First-principles data

Crystal & Symmetry & System & Functional & Remark & Result & observed \\
\hline
ordered Cd$_{0.5}$Zn$_{0.5}$S$_{0.75}$Te$_{0.125}$Se$_{0.125}$ & Fmm2 & - & PET-OMat-S (machine-learned potential) & - & bulk modulus K 55 GPa & - \\
ordered WSe$_{0.5}$Te$_{1.5}$ & Pm & isolated sheet, 1 monolayer & PBE+D3(BJ) & - & average nearest-neighbor distance ⟨d$_{NN}$⟩ 2.688 Å; thickness d from the bottommost to the topmost atom 4.195 Å; cell parameter a 3.403 Å; b lattice parameter 6.112 Å & - \\
Bi$_5$Si$_3$ & Pm$\bar{3}$m & - & r²SCAN & - & formation enthalpy 0.5 eV per atom & - \\
InSbSe$_3$ & R3m & - & PET-MAD-S 1.6+D3(BJ) (machine-learned potential) & - & Hill shear modulus 14.14 GPa; Young's modulus (Voigt–Reuss–Hill average) 37.89 GPa; stiffness matrix element C11 77.12 GPa; stiffness matrix element C12 43.51 GPa; stiffness matrix element C13 20.94 GPa; stiffness matrix element C33 49.03 GPa & - \\
Pt$_2$SnS$_2$TeSe$_3$ & - & isolated sheet & LAK & - & formation enthalpy -0.4 eV per atom & - \\
ordered Hf$_{0.5}$Zr$_{0.5}$SnS$_4$ & P3m1 & - & PBE+D3(BJ) & - & cell parameter a 3.641 Å; c-axis lattice parameter 23.27 Å & - \\
CaCl2-type CaBr2 & Pnnm & (001) surface, 10.8 Å film & HSE06 & - & computed band-gap energy 5.5 eV & - \\
ordered Ta$_{0.4}$Nb$_{0.6}$C & R$\bar{3}$m & tungsten incorporated on the tantalum sublattice ($\mathrm{W_{Ta}}$), 1-in-8 replacement & PET-OMat-S (machine-learned potential) & - & substitutional energy 1.8 eV & - \\
NbSbF & R3m & (11-20) surface, 7.6 Å film & PBE & - & work function φ 4.7 eV & - \\
ordered TaSi$_{0.5}$Ge$_{0.5}$ & Pmm2 & gallium incorporated on the silicon sublattice ($\mathrm{Ga_{Si}}$), 1-in-8 replacement & r²SCAN & - & electronic density of states near the Fermi level (within about 0.4 eV) 0.350 states/eV per atom & - \\
AlScO$_3$ (001) surface & C2/m & thickness t = 19.2 Å & RPBE & - & electron affinity 2.0 eV & - \\
Si$_4$GeC$_3$ & P$\bar{4}$3m & - & PBE & - & density 3.569 g cm⁻³; average nearest-neighbor distance ⟨d$_{NN}$⟩ 2.004 Å; cell parameter a 4.685 Å; average distance from Ge to its 4 nearest neighbors 2.216 Å; average distance from C to its 4 nearest neighbors 1.974 Å & - \\
Sb$_2$S$_3$ & R$\bar{3}$m & isolated sheet, number of layers: 3 & PBE+D3 & - & electron affinity 5.3 eV & - \\
tetragonal WO$_3$ (100) surface & P4/ncc & thickness t = 8.0 Å & PET-OMAD-S (machine-learned potential) & - & specific surface energy 0.9 J m⁻² & - \\
IrCuAl2 & Cmme & - & PBE & - & cell parameter a 5.114 Å; b lattice parameter 8.126 Å; c-axis lattice parameter 5.248 Å & a = 5.065 Å (X-ray powder diffraction, on the paper's own axes) \\
KMgZn3AsO3 & Amm2 & - & WC & - & average electron effective mass 0.08 m_e & - \\
WTaS$_3$Se & P3m1 & antimony incorporated on the tantalum sublattice ($\mathrm{Sb_{Ta}}$), 1-in-4 replacement & rVV10 & - & electronic density of states near the Fermi level (within about 0.4 eV) 0.243 states/eV per atom & - \\
YSi2 & P6/mmm & - & PBEsol & - & electronic density of states near the Fermi level (within about 0.4 eV) 0.521 states/eV per atom & - \\
ordered Hf$_{0.25}$Ti$_{0.75}$O$_2$ & Cm & nitrogen incorporated on the oxygen sublattice ($\mathrm{N_{O}}$) (site 2 of 8), doped with 12.5% nitrogen & rev-vdW-DF2+U & - & M$_{tot}$ per cell 1 μB; largest local magnetic moment (spin contribution) 0.509 μB & - \\
Ga$_4$AsN$_3$ & P$\bar{4}$3m & aluminum incorporated on the gallium sublattice ($\mathrm{Al_{Ga}}$), 1-in-16 replacement & PET-OMat-S (machine-learned potential) & - & substitutional energy -1.3 eV & - \\
C15 Ni$_2$Sc & - & hafnium incorporated on the scandium sublattice ($\mathrm{Hf_{Sc}}$), 1-in-8 replacement & PBEsol & - & substitutional energy 0.1 eV & - \\
MoW$_2$Nb & Imm2 & - & PET-OMAD-S (machine-learned potential) & without LO-TO splitting & ω$_{max}$(Γ) 254 1/cm & - \\
rhombohedral Sb$_2$Se$_3$ & - & isolated sheet, number of layers: 2 & HSE06 & doubtful: the step to a band edge, which was taken from another method's bands, may not hold here & electron affinity 4.8 eV & Sb2Se3 (Pnma): electron affinity 4.15 eV \\
Bi$_2$Pd$_3$S$_2$ & R$\bar{3}$m & neutral bismuth on the palladium site ($\mathrm{Bi_{Pd}}$), supercell size: 28 atoms & PBEsol & - & largest displacement of a host atom 0.399 Å & - \\